Calculated properties

Ga4Ti2Y in I4/mmm, #139 / WC / density of states within about 0.4 eV of the Fermi energy: 0.804 states/eV per atom
C15 LaPt2 / PW91 / density of states within about 0.4 eV of the Fermi energy: 0.499 states/eV per atom
ordered PtNiGe0.5Si1.5 in Pm, #6 / PW91 / density of states within about 0.4 eV of the Fermi energy: 0.259 states/eV per atom
Pt5Rh3 in I4/mmm, #139, neutral vacant rhodium site (VRh) (next to 10 Pt and 2 Rh), 32-atom supercell / PBEsol / density of states within about 0.4 eV of the Fermi energy: 1.553 states/eV per atom
Si6Ta2Zr in C222, #21 / MS2 / density of states within about 0.4 eV of the Fermi energy: 0.238 states/eV per atom
ordered Hf0.5Ti0.5N in Pmmn, #59, neutral vacant hafnium site (VHf), 32-atom supercell / PBEsol / density of states within about 0.4 eV of the Fermi energy: 0.363 states/eV per atom
C5MoSi4 in R3m, #160, neutral carbon-on-silicon antisite defect (CSi) (site 4 of 4), 40-atom supercell / PBEsol / density of states within about 0.4 eV of the Fermi energy: 0.197 states/eV per atom
cubic GaMn3 in Fm-3m, #225 / PBE (remark: not the ground state) / density of states within about 0.4 eV of the Fermi energy: 1.207 states/eV per atom / spin polarisation of the electronic states near the Fermi level: 1.71 % / max. atomic spin moment ms: 1.325 Bohr magnetons [lab value: GaMn3 (I4/mmm): ordered moment = 3 μB (powder, for Mn, neutron diffraction)]
SnPtSe4 in P-3m1, Zr substituting for Sn, 1 in 4 / PBE+D3(BJ) / density of states within about 0.4 eV of the Fermi energy: 0.263 states/eV per atom
AlCNb2 in R-3m, #166 / LDA / density of states within about 0.4 eV of the Fermi energy: 0.545 states/eV per atom
Li7Sn2 in Cmmm, #65 / PBE / density of states within about 0.4 eV of the Fermi energy: 0.160 states/eV per atom
InW in Pm-3m / PBE / density of states within about 0.4 eV of the Fermi energy: 0.980 states/eV per atom / isotropically averaged Drude plasma energy: 6.335 eV / direction-averaged ρλ: 7.373 10⁻¹⁶ Ω m² / ΔH_mix from the Im-3m end members W and In: 996.9 meV per atom
ScTiN2 in R-3m / PBE / density of states within about 0.4 eV of the Fermi energy: 0.302 states/eV per atom
Ge2SiC in P-4m2 / r2SCAN+D3(BJ) / density of states within about 0.4 eV of the Fermi energy: 0.057 states/eV per atom
LiAlPI in R3m / LDA (remark: doubtful: the average over energy may be far from the value at the Fermi level itself, and can even change the other way) / density of states within about 0.4 eV of the Fermi energy: 0.218 states/eV per atom
InB2PAs2 in P3m1, Zn substituting for B (next to 4 As), 1 in 8 / LDA / density of states within about 0.4 eV of the Fermi energy: 0.130 states/eV per atom